Computed values

Task: estimate the DFT (PBEsol) result for BaSr4Ca8 in C2/m.
Answer: electronic DOS in a window of about ±0.4 eV centered on the Fermi energy 1.334 states/eV per atom, G_VRH 6.91 GPa, Hill-averaged Young's modulus 17.96 GPa, ν (Hill average) 0.300, v_L (polycrystal) 3.255 km/s and polycrystalline transverse sound velocity 1.740 km/s

Task: estimate the DFT (PBEsol) result for Ga substituting for Cd in CdZn3Te4 in R3m (1 in 4).
Answer: substitution energy 0.88 eV

Q: What does r2SCAN+D3(BJ)-ATM give for neutral V_Ba (site 2 of 2) in Ba3Hf2ZrO9 in P-3m1 (45-atom cell, from the pure elements)?
A: The formation energy is 9.76 eV.

Task: estimate the DFT (PBEsol) result for neutral V_Y in Y2Ge2Bi in P4/mbm (30-atom cell, from the pure elements) (remark: doubtful).
Answer: formation energy 2.42 eV

Q: What does DFT (PBEsol) give for the (11-20) surface of ScVB4 in P6/mmm (9.1 Å film)?
A: The work function is 4.49 eV.

Task: estimate the DFT (PBEsol) result for the (10-10) facet of Y3Ag3Si2Ge in P-62m (12.1 Å film).
Answer: electronic DOS in a window of about ±0.2 eV centered on the Fermi energy 0.277 states/eV per atom

Q: What does DFT (PBEsol) give for Rb2Bi2O5 in P1 (remark: doubtful: a reported test of magnetic order or of stability may not show what is said of it)?
A: The G_VRH is 14.31 GPa and the Hill-averaged Young's modulus is 36.33 GPa.

Task: estimate the SevenNet-l3i5 (machine-learned potential) result for La2YSb3O8I2 in I4mm.
Answer: bulk modulus 54 GPa

Task: estimate the DFT (r2SCAN) result for the (100) facet of V7Cr in I4/mmm (4.2 Å film).
Answer: electronic DOS in a window of about ±0.2 eV centered on the Fermi energy 1.525 states/eV per atom

Q: What does DFT (r2SCAN) give for neutral Rh_Ir (next to 9 Ir and 3 Rh) in Ir4Rh in R-3m (35-atom cell, Rh-rich)?
A: The formation energy is -0.06 eV.

Task: estimate the hybrid DFT (HSE06) result for a thin (110)-oriented layer of Ba2AuP (about 8 Å thick (on the ordered crystal's own axes)).
Answer: ionization potential (IP) 3.04 eV

Task: estimate the hybrid DFT (HSE06) result for Sc substituting for In in InGaZnO4 in R3m (1 in 4).
Answer: calculated maximum bandgap in the neighbourhood of the Fermi energy 3.288 eV and calculated E_gap (HOMO-LUMO) 3.288 eV
In experiments on undoped InGaZnO4 (R-3m), the band gap is 3.27 eV (powder, optical gap).

Task: estimate the DFT-LDA result for a nanosheet of Sn3TeSeS4 (remark: doubtful).
Answer: ionization potential (IP) 6.15 eV

Q: What does DFT-LDA give for GaF3 in R-3m?
A: The cell volume per atom is 13.1 Å³ per atom.
Measurements on GaF3 (R-3c) find a volume of 11.77 Å³/atom (293 K, diffraction).

Q: What does AM05 give for the (110) surface of MgZrZn2 in Fm-3m (20.7 Å film)?
A: The work function is 3.62 eV.

Task: estimate the MACE-MPA-0 (machine-learned potential) result for the (11-20) facet of Ho2CF2 in P-3m1 (7.2 Å film).
Answer: surface energy γ 1.20 J/m2

Q: What does hybrid DFT (HSE06) give for the (110) facet of AgBi2F8 in C2/m (3.5 Å film)?
A: The calculated electronic band gap is 0.00 eV.

Q: What does PET-MAD-S 1.6 (machine-learned potential) give for SrMg2Cu2Sn2 in R-3m?
A: The G_VRH is 33.66 GPa, the Hill-averaged Young's modulus is 82.70 GPa, the stiffness matrix element C11 is 119.2 GPa, the stiffness matrix element C12 is 25.49 GPa, the stiffness matrix element C13 is 21.40 GPa and the stiffness matrix element C33 is 87.35 GPa.

Q: What does HISS give for the (110) surface of Zr3PdZn2 in P4/mmm (9.4 Å film)?
A: The work function is 4.19 eV.

Q: What does PBEsol+D3(BJ) give for the (100) facet of AgCl in P4_2/mnm (14.1 Å film)?
A: The calculated E_g (direct) is 1.003 eV.
Experimentally, bulk AgCl (Fm-3m) has a smallest direct gap of 5.15 eV.

Q: What does DFT (r2SCAN) give for neutral H_i in SrNi4SbAs2 in P4/mmm (32-atom cell)?
A: The electronic DOS in a window of about ±0.4 eV centered on the Fermi energy is 0.622 states/eV per atom.

Q: What does DFT (r2SCAN) give for Tl3BO3 in P63/m?
A: The length of lattice vector a is 9.320 angstrom and the c is 3.731 angstrom.
As measured, it has a = 9.275, c = 3.775 Å (diffraction).

Q: What does DFT (r2SCAN) give for the (101) facet of Ni2AuIn2 in P4/mbm (12.0 Å film)?
A: The work function is 4.39 eV.

Task: estimate the DFT (r2SCAN) result for the (100) facet of V5Cr in Cmmm (6.2 Å film).
Answer: work function 4.80 eV

Task: estimate the EAM (force field) result for Ti5Au2Al in I4/mmm.
Answer: bulk modulus 100 GPa

Q: What does hybrid DFT (HSE06) give for Co_Ni in CuNiP in F-43m (1 in 8)?
A: The electronic DOS in a window of about ±0.4 eV centered on the Fermi energy is 0.445 states/eV per atom.

Task: estimate the r2SCAN+rVV10 result for Al_Mo in a sheet of NbMoS4 (under +4% of biaxial strain in its plane, 16.7% Al).
Answer: electronic DOS in a window of about ±0.4 eV centered on the Fermi energy 0.360 states/eV per atom

Q: What does optPBE-vdW give for Pt4NiCu5 in C2/m?
A: The electronic DOS in a window of about ±0.2 eV centered on the Fermi energy is 0.914 states/eV per atom, the spin polarization near the Fermi level is -8.49 % and the largest local magnetic moment (spin contribution) is 0.198 μB.

Task: estimate the WC result for the (001) surface of MoFe4 in I4/mmm (14.5 Å film) (remark: doubtful: it includes the strain energy of another functional's geometry).
Answer: surface energy γ 3.20 J/m2

Task: estimate the DFT (r2SCAN) result for KAgO2 in Cmcm.
Answer: theoretical density 3.985 g/cm3, ⟨d_NN⟩ 2.166 angstrom, length of lattice vector a 4.146 angstrom, b-axis lattice constant 12.15 angstrom, c 5.920 angstrom and average nearest-neighbor distance around K (CN = 6) 2.750 angstrom

Q: What does DFT (PBEsol) give for neutral Rh_Hf in HfTiMnRh in P4mm (32-atom cell, from the pure elements)?
A: The formation energy is 1.10 eV.

Q: What does HISS give for the (010) facet of Mg2MnGaN4 in Pmn2_1 (11.4 Å film)?
A: The net magnetic moment μ is 0.25 μ_B/atom.